DFT results

hexagonal TbNi4B in #191 by DFT (r2SCAN) -> bulk modulus 175 GPa
tetragonal SrZn3Al in #107 by DFT (r2SCAN) -> bulk modulus 56 GPa
trigonal MoOF in #156 by r2SCAN+U+rVV10 -> bulk modulus 72 GPa
La2Fe5Si4 in Fmmm by DFT (r2SCAN) -> bulk modulus 102 GPa
orthorhombic La6Mg5Ga in #65 by DFT (r2SCAN) -> bulk modulus 37 GPa
tetragonal SrIr4In2Ge4 in #121 by DFT (r2SCAN) -> bulk modulus 145 GPa
Ca3YSn12 in P4/mmm by DFT (r2SCAN) -> bulk modulus 52 GPa
orthorhombic LaBC in #19 by DFT (r2SCAN) -> bulk modulus 101 GPa
4H-tin diselenide by r2SCAN+rVV10 -> bulk modulus 32 GPa
trigonal MgZnMo2N4 in #164 by DFT (r2SCAN) -> bulk modulus 264 GPa
tetragonal Pd9AlSn2 in #123 by DFT (r2SCAN) -> bulk modulus 171 GPa
CaY2Pd2 in P4/mbm by DFT (r2SCAN) -> bulk modulus 67 GPa
rock-salt manganese mononitride by DFT (r2SCAN) -> bulk modulus 204 GPa [experiment: MnN (I4/mmm): bulk modulus = 173 GPa (powder, X-ray diffraction in a diamond anvil cell)]
tetragonal La2ScIr4Ga3 in #115 by DFT (r2SCAN) -> bulk modulus 132 GPa
AgScSnS4 in Imma by DFT (r2SCAN) -> bulk modulus 71 GPa
C4H14Br4N2Pb in P-1 by r2SCAN+rVV10 -> bulk modulus 19 GPa
Hf2TiNi2Rh2As4 in Pm by DFT (r2SCAN) -> bulk modulus 156 GPa
rhombohedral Ni2Fe3V(PO4)6 in #146 by r2SCAN+U -> bulk modulus 144 GPa
monoclinic Ir3GeB in #11 by DFT (r2SCAN) -> bulk modulus 273 GPa
Mg2Ni2Sn in Immm by DFT (r2SCAN) -> bulk modulus 90 GPa
rhombohedral La2SF4 in #166 by DFT (r2SCAN) -> bulk modulus 104 GPa
trigonal Ti3VAl2 in #164 by DFT (r2SCAN) -> bulk modulus 115 GPa
hexagonal NdRh3Si2 in #191 by DFT (r2SCAN) -> bulk modulus 185 GPa
cubic K2LuIrO6 in #225 by DFT (r2SCAN) -> bulk modulus 137 GPa
tetragonal Cs2RhF6 in #139 by DFT (r2SCAN) -> bulk modulus 18 GPa
rhombohedral CrSnSe3 in #148 by DFT (r2SCAN) -> bulk modulus 64 GPa
orthorhombic La4SbAs3 in #47 by r2SCAN+rVV10 -> bulk modulus 67 GPa
rhombohedral ZrTa2Mn9 in #166 by DFT (r2SCAN) -> bulk modulus 89 GPa
rock-salt CdTe in Fm-3m by r2SCAN+rVV10 -> bulk modulus 57 GPa [experiment: bulk modulus = 68.7 GPa (6-coordinate, high-pressure phase)]
Y3ScIn4 in P4/mmm by DFT (r2SCAN) -> bulk modulus 64 GPa
cubic YMgPdCu in #216 by DFT (r2SCAN) -> bulk modulus 85 GPa
inverse perovskite La3InO by r2SCAN+rVV10 -> bulk modulus 73 GPa